First-principles data

Compound & Space group & Functional & Result & measured \\
\hline
SrCaSn3O8 & Cm & r2SCAN meta-GGA & minimum optical phonon frequency ω_min at the Γ point (imaginary modes negative) 115.0 cm-1; direction-averaged optical dielectric constant 3.434; direction-averaged n(0) 1.853 & - \\
Ga5AlP3As3 & P3m1 & DFT (PBEsol) & C13 37.19 GPa; C33 156.9 GPa; C44 41.32 GPa; ν (Hill average) 0.248; empirical-model Hv 7.063 GPa; v_L (polycrystal) 5.580 km s⁻¹ & - \\
trigonal LiAlSe₂ & P-3m1 & DD-r²SCANH & calculated minimum direct energy gap 3.793 eV & LiAlSe2 (Pna21): band gap = 3.6 eV (powder, optical band gap) \\
orthorhombic YTaN₂O & Pmc2₁ & DFT (PBEsol) & speed of sound (shear waves, polycrystal) 3.408 km s⁻¹; θ_D^el 487.2 K & - \\